1. Ga4Sb3Bi (P-4m2): PBE formation enthalpy -0.11 eV per atom
2. In2GaP3 (P3m1), +0.75% uniaxial strain along [0001]: PET-OMat-S (machine-learned potential) atomic volume 24.7 Å³ per atom
3. Bi2MgZr (R-3m), +0.5% strain applied along the [0001] axis: r2SCAN D(E) averaged from about 0.2 eV below to about 0.2 eV above EF 0.346 states/eV per atom, ⟨vF⟩ 5.258 10⁵ m/s
4. RhTe2 (rhodium ditelluride) (Pnnm), -0.5% strain applied along the [010] axis: PBEsol atomic volume 23.4 Å³ per atom [lab value: unstrained RhTe2 (Pa-3): volume = 22.27 Å³/atom (diffraction)]
5. O4TaTi (Cmmm): RPBE theoretical VBM–CBM gap 0.00 eV
6. CuNaS (P4/nmm), biaxial ε∥ = +1%, (001) plane: PBEsol mh* (harmonic average over directions) 0.269 m₀, strain energy 0.905 meV atom⁻¹, average in-plane stress (tensile positive) 0.949 GPa
7. YAlO3 (yttrium orthoaluminate) (R-3c), initial space group R-3c: optB88-vdW formation enthalpy -3.69 eV per atom [lab value: YAlO3 (perovskite, Pnma): formation enthalpy = -1813.4 kJ/mol (298 K)]
8. MoSe2Te2W (P3m1): LDA formation enthalpy -0.40 eV per atom